Simulation summary

Experimentally, PbFCl (P4/nmm) has a = 4.11, c = 7.246 Å and a density of 7.12 g/cm³ (matlockite, microbalance).
Q: What does HSE give for matlockite (PbFCl) (space group P4/nmm)?
A: The a is 4.115 Å, the lattice parameter c is 7.336 Å, the ρ_calc is 6.995 g cm⁻³ and the mean nearest-neighbour (NN) spacing is 2.729 Å.

Task: estimate the r²SCAN result for BeInAlTeSe3 (space group P1) (at 6 GPa).
Answer: a 5.521 Å, lattice parameter b 5.545 Å, lattice parameter c 6.542 Å, ρ_calc 5.251 g cm⁻³, mean nearest-neighbour (NN) spacing 2.310 Å and minimum first-shell coordination distance d_min of Se 2.208 Å

Task: estimate the HSE result for InGaBP3 (space group P3m1) (-0.5% biaxial strain in the (0001) plane).
Answer: a 3.724 Å, lattice parameter c 9.406 Å, ρ_calc 4.238 g cm⁻³, mean nearest-neighbour (NN) spacing 2.198 Å, minimum first-shell coordination distance d_min of In 2.433 Å and maximum first-shell bond length around indium 2.508 Å

Task: estimate the r2SCAN+rVV10 result for Zr4HfSe10 (space group P-3m1).
Answer: a 3.781 Å, lattice parameter c 30.94 Å, ρ_calc 5.779 g cm⁻³ and mean nearest-neighbour (NN) spacing 2.687 Å

Task: estimate the r²SCAN result for Cu2InGaSe2S2 (space group Fmm2) (-0.75% uniaxial strain along [010]).
Answer: a 7.822 Å, lattice parameter b 7.848 Å, lattice parameter c 11.13 Å, ρ_calc 5.187 g cm⁻³, mean nearest-neighbour (NN) spacing 2.350 Å and minimum first-shell coordination distance d_min of Se 2.414 Å

Task: estimate the r²SCAN result for Al2CdSeTe3 (space group P1) (+1.5% uniaxial deformation along [010]).
Answer: a 6.115 Å, lattice parameter b 6.270 Å, lattice parameter c 7.177 Å, ρ_calc 4.731 g cm⁻³, mean nearest-neighbour (NN) spacing 2.551 Å and minimum first-shell coordination distance d_min of Te 2.630 Å

Task: estimate the r²SCAN result for Cd2MgS3 (space group P-3m1) ((0001) biaxial strain, ε = +1.5%).
Answer: a 3.857 Å, lattice parameter c 9.218 Å, ρ_calc 4.827 g cm⁻³, mean nearest-neighbour (NN) spacing 2.691 Å, minimum first-shell coordination distance d_min of Mg 2.655 Å and maximum first-shell bond length around magnesium 2.655 Å

Q: What does HSE give for SnMnNa2S4 (space group I-4) ((001) biaxial strain, ε = +2%)?
A: The a is 6.502 Å, the lattice parameter c is 9.798 Å, the ρ_calc is 2.789 g cm⁻³, the mean nearest-neighbour (NN) spacing is 2.509 Å, the minimum first-shell coordination distance d_min of Sn is 2.399 Å and the maximum first-shell bond length around tin is 2.399 Å.

As measured, Cu3AsSe4 (sphalerite) has a density of 5.61 g/cm³ (experimental).
Q: What does r²SCAN give for Cu3AsSe4 (space group P-43m)?
A: The a is 5.557 Å, the ρ_calc is 5.628 g cm⁻³ and the mean nearest-neighbour (NN) spacing is 2.394 Å.

Task: estimate the rVV10 result for Sn3ZrSe8 (space group P2/m).
Answer: a 6.074 Å, lattice parameter b 7.830 Å, lattice parameter c 6.815 Å, ρ_calc 5.529 g cm⁻³, mean nearest-neighbour (NN) spacing 2.758 Å and cell angle beta (conventional cell) 90.58 degrees

Q: What does r²SCAN give for ZnNi4Sc (space group F-43m)?
A: The a is 6.686 Å, the ρ_calc is 7.669 g cm⁻³ and the mean nearest-neighbour (NN) spacing is 2.489 Å.

Task: estimate the r2SCAN+rVV10 result for ZnSnSe2 (space group R3m) (1 GPa).
Answer: a 3.941 Å, lattice parameter c 23.40 Å, ρ_calc 5.414 g cm⁻³ and mean nearest-neighbour (NN) spacing 2.537 Å